In experiments on NaTaO3 (Pnma), a = 3.88 Å (perovskite, slightly distorted cubic, 298 K, pseudocubic cell, on the paper's own axes) and the density is 7.119 g/cm³ (perovskite type, X-ray cell volume). When orthorhombic sodium tantalum oxide [Pnma, orthorhombic] is calculated with PBE, the unit-cell parameter a is 5.584 angstrom, the b-axis length is 7.861 angstrom, the lattice constant c is 5.528 angstrom, the crystallographic density D_x is 6.896 g/cm^3, the mean nearest-neighbour distance is 2.086 angstrom and the minimum distance from Ta to its nearest neighbors is 1.997 angstrom. We ran PBEsol on ScCu3Se3 [R-3] (+1.5% biaxial strain in the (0001) plane) and found that its electron band mass is 0.95 m₀. We ran LDA on Sc5Al2P7 [C2/m] (+2% biaxial strain in the (010) plane) and found that its DOS near E_F (about ±0.4 eV) is 0.182 states/eV per atom. In experiments on unstrained Cd2Ta2O7 (Fd-3m), the volume is 12.71 Å³/atom (diffraction). When Cd2Ta2O7 [Fd-3m] (+4.5% biaxial strain in the (110) plane) is calculated with SevenNet-l3i5 (machine-learned potential), the volume is 14.0 Å³/atom. When Sc2AlN3 [I4/mmm] is calculated with PBEsol, the bulk modulus B_0 is 217 GPa. We ran PBE on the hafnium molybdenum nitride Hf₃MoN₂ [Amm2, orthorhombic] (uniaxial strain ε = +2.4% along [001]) and found that its DOS near E_F (about ±0.2 eV) is 0.530 states/eV per atom, its energy relative to the unstrained structure is 8.297 meV/atom and its uniaxial stress (+ tensile, − compressive) is 7.582 GPa. We ran PBE on the strontium lead niobium oxide SrPbNb₂O₆ [P4/mmm, tetragonal] ((001) biaxial strain, ε = +3%) and found that its calculated E_g is 0.00 eV. We ran PBEsol on In₃P₂As [Imm2, orthorhombic] and found that its lowest zone-centre optic mode frequency (negative when imaginary) is 55.29 cm⁻¹. When Ga4Al2Sb2PN3 [Pm] (+0.8% uniaxial strain along [001]) is calculated with PBEsol (remark: doubtful), the energy relative to the unstrained structure is 0.408 meV/atom. When ordered In₀.₆Ga₀.₄P₀.₄As₀.₆ [R3m, rhombohedral] (under 2 GPa pressure) is calculated with rev-vdW-DF2, the calculated E_g is 0.00 eV. In experiments on unstrained Cu2O (Pn-3m), the volume is 12.97 Å³/atom (diffraction). We ran PBEsol on Cu₂O (copper(I) oxide) [Pn3̄m, cubic] ((111) biaxial strain, ε = +2.4%) and found that its volume is 12.8 Å³/atom. When the tantalum tungsten rhenium sulfide TaW₂ReS₈ [P6̄m2, hexagonal] is calculated with PBEsol, the magnetic moment per atom is 0.04 Bohr magnetons per atom.